Computed values

1. CaMn2Bi2 in P21/m: HSE06 calculated bandgap energy 0.36 eV
2. BaSb3 in No. 221: r2SCAN+rVV10 calculated bandgap energy 0.00 eV
3. Cs2TlSbI6 in R-3: r2SCAN+rVV10 magnetic moment 0.00 μB per atom
4. K2MgGeF6 in Fm-3m: r²SCAN D_calc 3.27 g/cm^3, energy above the convex hull of competing phases 162 meV atom⁻¹, E_coh per atom 4.23 eV/atom
5. NaGaI3Br in No. 14: r2SCAN+rVV10 E_f -0.96 eV/atom
6. HgIn3 in R-3m: r²SCAN E_f -0.01 eV/atom
7. B2 PtAl: r2SCAN+rVV10 magnetic moment 0.00 μB per atom
8. RbIO3 in R3m: r²SCAN V/N 18.7 Å³/atom; vs observed: RbIO3 (Pm-3m): volume = 18.47 Å³/atom (diffraction)
9. BaSrYH7 in Cm: HSE06 calculated bandgap energy 1.50 eV
10. Nb2BeB2 in No. 127: r²SCAN magnetic moment 0.00 μB per atom
11. Na2BaZrS4 in No. 122: HSE06 calculated minimum vertical gap between the valence and conduction bands 3.68 eV
12. ScHI2 in R3m, temperature: 300, carriers: holes, doping: 19: AMSET in r2SCAN with spin-orbit coupling AMSET-calculated hole mobility μh at 300 K 29 cm²/Vs, AMSET-predicted Seebeck coefficient α at nh = 10¹⁹ cm⁻³ and T = 300 K 317 uV/K, maximum p-type power factor at 300 K from AMSET 9.8 μW/(cm K²)
13. Sc2CSb in No. 194: r²SCAN E_f -0.87 eV/atom
14. laitakarite (Bi4Se3): a constant relaxation time in r2SCAN with spin-orbit coupling intrinsic (undoped) thermoelectric power at 300 K -49 uV/K, CRTA Seebeck coefficient α at an n-type carrier density of 10²⁰ cm⁻³ and 300 K -47 uV/K, CRTA Seebeck coefficient α at a p-type carrier density of 10²⁰ cm⁻³ and 300 K -41 uV/K
15. MgTi4C2S in P-6m2, interstitial O: r²SCAN O binding energy (one added atom) 4.92 eV, relaxation volume of one O interstitial 5.3 Å3, net spin moment change of the simulation cell after inserting one oxygen atom 0.00 μ_B
16. Mg3TeO6 in No. 146: a calculation of effective masses (r2SCAN on HSE06's structure, without spin-orbit coupling) hole effective mass in the lightest direction 6.88 m0, hole effective mass in the heaviest direction 7.62 m0, splitting between the top two valence bands at the VBM 0.15 eV, minimum interband spacing to the next-higher band over near-edge electron states 4.40 eV, closest approach in energy of the top valence band to the next lower band around the VBM 0.00 eV